DFT results

Zn2CdO3 (space group Cmc21) / r2SCAN meta-GGA / E_form -1.50 eV atom⁻¹
ScPt2Al (space group Fm-3m, no. 225) / HSE06 hybrid DFT / average volume per atom 16.0 Å³ per atom
AlBN2 (space group Pmma, no. 51) / r2SCAN+rVV10 / calculated lowest direct band-gap energy E_dir 3.112 eV
Mg2Pb5S5Se2 (space group Cm) / GGA-PBEsol / average volume per atom 24.0 Å³ per atom
magnesium hexafluorogermanate (MgGeF6) (space group P-31c, no. 163) / GGA-PBEsol / calculated lowest direct band-gap energy E_dir 5.711 eV
RbFeGaF6 (space group P312, no. 149) / HSE06 hybrid DFT / unit-cell parameter a 5.408 Å / c 6.033 Å / D_calc 3.533 g/cc / mean NN distance 2.028 Å / min. Rb–1NN distance 2.846 Å / maximum first-shell Rb–neighbour separation r_max 2.846 Å
terbium oxyselenide (Tb2O2Se) (space group I4/mmm, no. 139) / PBE0 / net magnetization 2.40 μB per atom
beta-silicon nitride, -2.4% [0001] uniaxial strain / r2SCAN+rVV10 / strain energy 10.34 meV per atom / stress along the uniaxial loading direction (positive for tension) -13.52 GPa
Pb4MgS2Se3 (space group R-3m, no. 166) / GGA-PBEsol / calculated band gap 0.22 eV
ZrIr6Al (space group P4/mmm, no. 123) / r2SCAN meta-GGA / density of electronic states g(E) within roughly 0.2 eV on either side of the Fermi level 0.807 states/eV per atom / Hill shear modulus 132.1 GPa / Hill-averaged Young's modulus 344.9 GPa / elastic stiffness constant C11 394.6 GPa / elastic stiffness constant C12 242.3 GPa / elastic stiffness constant C13 246.1 GPa
VCoGe (space group Pnma, no. 62), biaxial ε∥ = -1.6%, (001) plane / MGGAC (remark: doubtful: the average over energy may be far from the value at the Fermi level itself, and can even change the other way) / density of electronic states g(E) within roughly 0.4 eV on either side of the Fermi level 0.725 states/eV per atom
YRu4Si6 (space group I-42m) / MACE-MPA-0 (machine-learned potential) / average volume per atom 16.5 Å³ per atom
Cs2AuBi (space group Cmcm, no. 63), (100) biaxial strain, ε∥ = +3%, ε⊥ = 0 / GGA-PBEsol / conduction-band effective mass 0.21 m0
Sr2Ti2Sb2OF2 (space group I4/mmm, no. 139) / AM05 / density of electronic states g(E) within roughly 0.2 eV on either side of the Fermi level 0.417 states/eV per atom
V2GaO6 (space group C2/m, no. 12) / SevenNet-l3i5 (machine-learned potential) / wavenumber of the lowest-lying optical phonon at the Brillouin zone centre (negative if imaginary) -293.3 cm^-1
Ga2Al2SbAs3 (space group P3m1) / GGA-PBEsol / average volume per atom 24.3 Å³ per atom
Pb2IrO4 (space group I4/mmm, no. 139) / DFT-LDA / density of electronic states g(E) within roughly 0.2 eV on either side of the Fermi level 0.544 states/eV per atom
ScAu2Zn (space group Fm-3m, no. 225) / GGA-PBEsol / average volume per atom 17.0 Å³ per atom
copper(I) hexafluoroantimonate (CuSbF6) (space group P-31c, no. 163) / MS0 / density of electronic states g(E) within roughly 0.4 eV on either side of the Fermi level 0.512 states/eV per atom
wolframite nickel tungstate / r2SCAN meta-GGA / net magnetization 0.33 μB per atom
MnCo2PdNi4 (space group P-4m2) / SevenNet-l3i5 (machine-learned potential) / elastic stiffness constant C44 111.9 GPa / Poisson's ratio (Voigt–Reuss–Hill average) 0.321 / polycrystalline longitudinal sound velocity 5.695 km s⁻¹ / polycrystalline transverse sound velocity 2.923 km s⁻¹ / Debye temperature ΘD from the average sound velocity 431.1 K
ZrTiGe2Se2 (space group P4mm), on the lattice of ZrTiSi2Se2 / GGA-PBEsol / calculated band gap 0.00 eV
BeTe (space group F-43m), +2.4% uniaxial strain along [110] / GFN1-xTB (tight binding) / strain energy 5.612 meV per atom / stress along the uniaxial loading direction (positive for tension) 3.471 GPa
thallium hexafluoroantimonate (TlSbF6) (space group R-3, no. 148) / SevenNet-l3i5 (machine-learned potential) / Hill shear modulus 5.67 GPa / Hill-averaged Young's modulus 14.74 GPa / elastic stiffness constant C11 22.93 GPa / elastic stiffness constant C12 10.13 GPa / elastic stiffness constant C13 6.41 GPa / elastic stiffness constant C33 19.84 GPa
Rh2Ga2Sn (space group P-3m1) / HISS (remark: without LO-TO splitting) / highest Γ-point phonon frequency 235 cm^-1
Pd2CuSn (space group P4/mmm, no. 123) / SevenNet-l3i5 (machine-learned potential) / average volume per atom 15.9 Å³ per atom
SnPd2SeS2 (space group C2/m, no. 12) / optB88-vdW / density of electronic states g(E) within roughly 0.4 eV on either side of the Fermi level 0.453 states/eV per atom
Cs4RbCuSb2 (space group R-3m, no. 166), +2% [1-100] uniaxial strain / GGA-PBEsol (remark: doubtful) / harmonic mean of the directional hole effective masses 0.783 m0
Cu2PbGeS2Se2 (space group C2), on the lattice of Cu2CdGeS2Se2 / HSE12 / calculated band gap 1.53 eV
tetragonal rutile tin dioxide / r2SCAN meta-GGA / average volume per atom 12.1 Å³ per atom; vs expt.: volume = 11.91 Å³/atom (diffraction)
NbSnTe4 (space group C2/m, no. 12) / r2SCAN+D3(BJ) / average volume per atom 30.0 Å³ per atom
Ga7AlSe5S3 (space group P3m1, no. 156), at 1 GPa / HSE06+D3 / calculated lowest direct band-gap energy E_dir 2.238 eV